Within HSE12s, a sheet of Ta5Te2 (I4/mmm) (2 layers) is found to have a computed band gap of 0.00 eV.
The (010) face of monoclinic BiBa$_2$SbO$_6$ (12.0 Å film) was studied in r²SCAN+D4, where its computed band gap equals 2.17 eV.
GaCdAsSe (#160) was studied in HSE12, where its computed band gap equals 1.35 eV.
Zr$_6$ON$_3$ (#146) was studied in DFT-PBEsol, where its computed band gap equals 0.00 eV.
Within DFT-HSE06, MoCr$_2$W$_2$ZrN$_6$ (#149) is found to have a computed band gap of 0.00 eV.
In the lab, bulk ZnGeN2 (Pna21) shows a band gap of 3.2 eV (powder, diffuse reflectance at room temperature). The (010) surface of orthorhombic ZnGeN2 (Pna21) (16.0 Å film) was studied in DFT-HSE06, where its computed band gap equals 2.95 eV.
Ta$_4$ZnCa$_3$N$_4$O$_8$ (#111) was studied in DFT-HSE06, where its computed band gap equals 2.36 eV.
Within HISS, the (11$\bar{2}$0) face of AlGa$_2$InP$_4$ (#156) (9.8 Å film) is found to have a computed band gap of 2.51 eV.
Within DFT-HSE06, the (001) face of CsTeSe$_3$ (#14) (13.1 Å film) is found to have a computed band gap of 1.34 eV.
Within DFT-HSE06, the (001) face of Sn$_4$Zn (#68) (9.8 Å film) is found to have a computed band gap of 0.00 eV.
Within DFT-HSE06, a thin (001)-oriented layer of CuNiTe (about 12 Å thick (on the ordered crystal's own axes), with Fe for the outermost Cu) is found to have a computed band gap of 0.00 eV.
A thin (001)-oriented layer of Ir$_2$O$_2$F$_3$ (about 11 Å thick (on the ordered crystal's own axes)) was studied in HSE03, where its computed band gap equals 0.00 eV.
BiPd$_7$As$_2$ (#69) was studied in MS-B86bl, where its computed band gap equals 0.00 eV.
Within HSE12s, MgSr$_8$Ba$_2$ (#12) is found to have a computed band gap of 0.00 eV.
In$_2$Cu$_6$Y$_6$Ge (#12) was studied in DFT-r2SCAN, where its computed band gap equals 0.00 eV.
Within HISS, CrTl$_2$AgCl$_6$ (#12) is found to have a computed band gap of 3.26 eV.
Within DFT-HSE06, MgCd3S2Te2 (Cm) is found to have a computed band gap of 1.72 eV.
Within DFT (LDA), a thin (110)-oriented layer of GaAgAuSc (about 9 Å thick, with Zn for the outermost Ag) is found to have a computed band gap of 0.00 eV.
Within MS-PBEl, In3AlN3P (P3m1) is found to have a computed band gap of 0.00 eV.
The (100) face of InCo$_2$Hf$_2$ (#127) (3.5 Å film) was studied in DFT-HSE06, where its computed band gap equals 0.00 eV.
Within DFT-PBEsol, the (110) face of Sc$_4$Y (#139) (4.7 Å film) is found to have a computed band gap of 0.00 eV.
Ga$_3$AlIn$_6$P$_4$As$_6$ (#6) was studied in PBE0, where its computed band gap equals 1.43 eV.
Within DFT-PBEsol, the (110) face of WHfO$_4$ (#109) (7.2 Å film) (remark: doubtful: the gap is so narrow that the bands may be crossed or inverted) is found to have a computed band gap of 0.12 eV.
The (110) surface of Y2InN (Cmcm) (10.3 Å film) was studied in DFT (LDA), where its computed band gap equals 0.00 eV.